Compound & Symmetry & System & Functional & Remark & Result & lab value \\
\hline
RbMgP3O6 & R3 & - & hybrid DFT (HSE06) & - & theoretical band gap 5.47 eV & - \\
Mg3Zr2 & R-3m & (0001)-plane biaxial strain: +1% & hybrid DFT (HSE06) & - & volume 23.9 Å³ per atom & - \\
Zr2TaNbO8F2 & P2 & +0.75% biaxial strain in the (001) plane & hybrid DFT (HSE06) & - & volume 13.4 Å³ per atom & - \\
silver indium ditelluride & I-42m & (110)-plane biaxial strain: +0.5% & vdW-DF2 & - & volume 40.3 Å³ per atom & unstrained AgInTe2 (I-42d): volume 33.02 Å³/atom (diffraction) \\
AgBi3S6 & P-1 & - & PET-OMAD-S (machine-learned potential) & - & energy of formation -0.22 eV per atom & - \\
Ti2Mn2AlGa3 & I4mm & - & DFT (PBEsol) & - & density of states within about 0.4 eV of the Fermi level 0.681 states/eV per atom; spin polarisation near the Fermi level -8.22 %; shear modulus (Hill average) 75.47 GPa; Young's modulus (Hill average) 190.4 GPa; highest zone-centre vibration of the computed cell 321.9 cm⁻¹; largest spin moment on one atom 2.395 μB & - \\
Cs2Pb2I2Cl3Br & Amm2 & - & PET-OMat-S (machine-learned potential) & without LO-TO splitting & top optical phonon 205 cm⁻¹ & - \\
Cd2AsCl & I-42d & - & HISS & - & lowest optical phonon at the zone centre (negative if imaginary) 30.65 cm⁻¹ & - \\
SrIr2As2 & I4/mmm & in the SrNi2As2 lattice & TPSS & - & theoretical band gap 0.00 eV & - \\
Ag2HgGeSSe3 & Cm & (001)-plane biaxial strain: +1% & DFT-LDA & without LO-TO splitting & top optical phonon 340 cm⁻¹ & - \\
SrCa3Pb2Sn2O12 & P1 & - & DFT (r2SCAN) & - & highest zone-centre vibration of the computed cell 663.6 cm⁻¹; energy of mixing from Sr2PbSnO6 and Ca2PbSnO6 in the P21/c structure 6.464 meV/atom & - \\
hafnium zirconate & I-4m2 & - & mBEEF & - & energy of formation -3.81 eV per atom & - \\
ThCr2Si2-type BaRh2As2 & - & - & HISS & - & volume 20.8 Å³ per atom & - \\
palladium & - & (111)-plane biaxial strain: -0.75% & rMS-RPBEl & - & resistivity times mean free path, ρλ (in the basal plane) 4.069 10⁻¹⁶ Ω m²; resistivity times mean free path, ρλ (along c) 4.792 10⁻¹⁶ Ω m²; energy relative to the unstrained cell 1.317 meV/atom; mean in-plane stress, positive in tension -2.070 GPa & - \\
ZnCd3SSe2Te & Amm2 & - & DFT (PBEsol) & - & transverse speed of sound in a polycrystal 1.728 km/s; elastic Debye temperature 192.6 K & - \\
BaAg2SiSe3S & Cm & - & DSH & - & theoretical band gap 2.02 eV & - \\
Mg3HgS3Se & Cm & - & vdW-DF3-opt1 & - & volume 24.1 Å³ per atom & - \\
Co4HfZrGe4 & Cmmm & - & LDA (VWN) & - & density of states within about 0.4 eV of the Fermi level 0.720 states/eV per atom & - \\
InAl4SbP4 & Cm & - & DFT (PBEsol) & - & energy of formation -0.39 eV per atom & - \\
scheelite-type CaMoO4 & I41/a & - & PET-OMAD-S (machine-learned potential) & - & shear modulus (Hill average) 35.17 GPa; Young's modulus (Hill average) 92.19 GPa; elastic constant C11 140.9 GPa; elastic constant C12 66.17 GPa; elastic constant C13 49.29 GPa; elastic constant C33 124.1 GPa & shear modulus 39.9 GPa (powellite, single crystal, 298 K, isotropic average), Young's modulus 103 GPa, C11 144 GPa (powellite, single crystal, 298 K), C12 65 GPa (powellite, single crystal, 298 K), C13 44.8 GPa (single crystal, 293 K), C33 126 GPa (single crystal, 293 K) \\
Mg2ZnCdS4 & I-4 & - & DFT (PBEsol) & - & elastic Debye temperature 298.2 K & - \\
Sc3Se2S2 & C2/m & +3% (001) biaxial strain, out-of-plane dimension fixed & AM05 & - & density of states within about 0.2 eV of the Fermi level 0.336 states/eV per atom & - \\
Ti2Ir3Al & P4/mmm & - & hybrid DFT (HSE06) & - & theoretical band gap 0.00 eV & - \\
CsMg4As3 & P4/mmm & - & DFT (PBEsol) & - & elastic constant C13 11.19 GPa; elastic constant C33 39.94 GPa; elastic constant C44 11.33 GPa; Poisson's ratio (Hill average) 0.226; longitudinal speed of sound in a polycrystal 3.891 km/s; transverse speed of sound in a polycrystal 2.316 km/s & - \\
MgPt4AgSb & P4/mmm & - & MS-B86bl & - & density of states within about 0.2 eV of the Fermi level 0.265 states/eV per atom & - \\
Ti4AuAsC2 & P-6m2 & - & hybrid DFT (HSE06) & - & theoretical band gap 0.00 eV & - \\
PbZn4Se3Te2 & R3m & - & DFT (PBEsol) & without LO-TO splitting & top optical phonon 220 cm⁻¹ & - \\
CdZn3TeSe3 & Pm & - & Stillinger-Weber (force field) & without LO-TO splitting & top optical phonon 321 cm⁻¹ & - \\
LiNi4Sb & F-43m & - & PET-OMat-S (machine-learned potential) & - & lowest optical phonon at the zone centre (negative if imaginary) -45.63 cm⁻¹ & - \\
TaNiAl2 & P4/mmm & - & rev-vdW-DF2 & - & volume 14.2 Å³ per atom & - \\
Ba2Sr2AsBiO & Imm2 & - & r2SCAN+D3(BJ)-ATM & - & hole mass (harmonic mean over directions) 0.312 m_e; energy of mixing from Sr4AsBiO and Ba4AsBiO in the I4mm structure 13.54 meV/atom & - \\
SnB2O3H2 & P31m & - & r2SCAN+rVV10 & - & density 4.079 g/cm³; mean distance to the nearest neighbour 1.447 Å; lattice constant a 4.455 Å; lattice constant c 4.508 Å; mean distance from the H site to its first shell of neighbours 1.236 Å & - \\